DFT results

| crystal | symmetry | case | method | remark | bulk modulus B [GPa] | experiment |
|---|---|---|---|---|---|---|
| Co2NiCuAl4 | Pmm2 | - | MACE-MPA-0 (machine-learned potential) | - | 170 | - |
| Zr3S | P6322 | - | DFT (PBEsol) | - | 120 | - |
| NbSe2 (niobium diselenide) | Pa-3 | - | r2SCAN+D3(BJ) | - | 108 | NbSe2 (P63/mmc): bulk modulus = 41 GPa |
| Mo6InSi | P4/mmm | - | DFT (r2SCAN) | - | 231 | - |
| MoP2 (molybdenum diphosphide) | Cmc2_1 | - | hybrid DFT (HSE06) | - | 196 | bulk modulus = 238 GPa (equation-of-state fit to compression data) |
| RuNiAl2 | P4/mmm | - | DFT (PBEsol) | - | 192 | - |
| CsAg2CdF5 | Immm | - | PET-MAD-S 1.6 (machine-learned potential) | - | 57 | - |
| MoFe2Ni5 | I4/mmm | - | DFT (r2SCAN) | doubtful | 211 | - |
| WHfS4 | P-6m2 | - | rev-vdW-DF2 | - | 51 | - |
| WTi2Ge2Si4 | C2/m | - | PET-MAD-S 1.6 (machine-learned potential) | - | 136 | - |
| KNp2S6 | Immm | - | SevenNet-l3i5 (machine-learned potential) | - | 20 | - |
| C15 HfW2 | Fd-3m | in the TaW2 lattice | DFT (PBEsol) | - | 284 | - |